Simulation summary

WMoS2Se2 (P3m1), +2% biaxial strain in (0001), no Poisson relaxation
functional: LDA
remark: doubtful: the gap is so narrow that the bands may be crossed or inverted
theoretical bandgap energy: 0.11 eV
measured: WMoS2Se2 (alloy, P63/mmc): optical gap = 1.74 eV (nanostructure, UV-Vis absorbance)

K5AgS3 (P-62m)
functional: LDA
theoretical bandgap energy: 0.96 eV

InGa2B2P5 (I-4m2), biaxial ε∥ = -1%, (001) plane
functional: revTPSS
theoretical bandgap energy: 0.46 eV

Mo3SnSe8 (P-6m2)
functional: LDA
theoretical bandgap energy: 0.00 eV

WMo3S8 (Imm2), under uniaxial strain of +1.5% in the [100] direction, other dimensions fixed
functional: PBE+D3(BJ)
theoretical bandgap energy: 0.79 eV

body-centered cubic Sr, biaxial ε∥ = -0.8%, (001) plane
functional: PBE
theoretical bandgap energy: 0.00 eV
measured: unstrained Sr (fcc, Fm-3m): band gap = 0 eV (a metal, no gap)

TiO2 (P3221)
functional: GLLB-SC
theoretical bandgap energy: 5.86 eV
measured: TiO2 (anatase, I41/amd): band gap = 3.2 eV

GeSiO4 (P21/c), +0.5% axial strain in the [010] direction
functional: HSE06@PBE
theoretical bandgap energy: 4.95 eV

SiSe2 (Pa-3), keeping the SiS2 lattice
functional: PBEsol
theoretical bandgap energy: 0.00 eV
measured: unstrained SiSe2 (phase not stated): band gap = 2.4 eV

In3GaP4 (P-43m)
functional: LDA
theoretical bandgap energy: 0.40 eV
measured: In0.75Ga0.25P (P63mc): band gap = 1.6 eV (nanostructure, 10 K, photoluminescence assigned to band-to-band emission)

LaH2F (P6/mmm), +2% axial strain in the [11-20] direction
functional: PBE
theoretical bandgap energy: 2.44 eV

Cd4Te3Se (P-43m), strained +1.8% in shear between [001] and [110]
functional: PBEsol
theoretical bandgap energy: 0.46 eV

SrPbAsI (Pmm2)
functional: PBE+D3
remark: doubtful: the gap is so narrow that the bands may be crossed or inverted
theoretical bandgap energy: 0.14 eV

TiSnNbTe6 (Cm)
functional: r2SCAN
theoretical bandgap energy: 0.00 eV

Na2HCl (R-3m), biaxial ε∥ = +0.5%, (10-10) plane
functional: PBE
theoretical bandgap energy: 3.95 eV

InGaO3 (R-3), biaxial ε∥ = -1%, (0001) plane
functional: HSE06@PBE
theoretical bandgap energy: 3.09 eV
measured: unstrained InGaO3 (β-Ga2O3 type, C2/m): band gap = 3.3 eV (approximate)

GaScO3 (R3m)
functional: PBE
theoretical bandgap energy: 1.94 eV

La8Te (P-62m), +1.5% biaxial strain in the (11-20) plane
functional: PBEsol
theoretical bandgap energy: 0.00 eV

Hf3ZrSe8 (C2/m), ordered C2/m structure
functional: HSE06@PBE
theoretical bandgap energy: 1.21 eV

2H-PbI2 (P-3m1), biaxial ε∥ = -1.2%, (0001) plane
functional: GW (G0W0@PBE)
theoretical bandgap energy: 3.03 eV
measured: unstrained PbI2 (P-3m1): band gap = 2.6 eV (300 K)

Sr2TiSnO6 (I4/m), biaxial ε∥ = +0.5%, (001) plane
functional: PBEsol
theoretical bandgap energy: 3.01 eV

Sc3InGa2N6 (C2), keeping the Sc3InAl2N6 lattice
functional: HSE06
theoretical bandgap energy: 2.86 eV

In3GaAs4 (P-43m)
functional: HSE06
theoretical bandgap energy: 0.27 eV
measured: In3GaAs4 (alloy, F-43m): band gap = 0.57 eV (13 K, photoluminescence)

CdGeSb2Se5 (P3m1), biaxial ε∥ = -0.5%, (0001) plane
functional: HSE06@PBE
remark: doubtful: the step to a band edge, which was taken from another method's bands, may not hold here
theoretical bandgap energy: 0.53 eV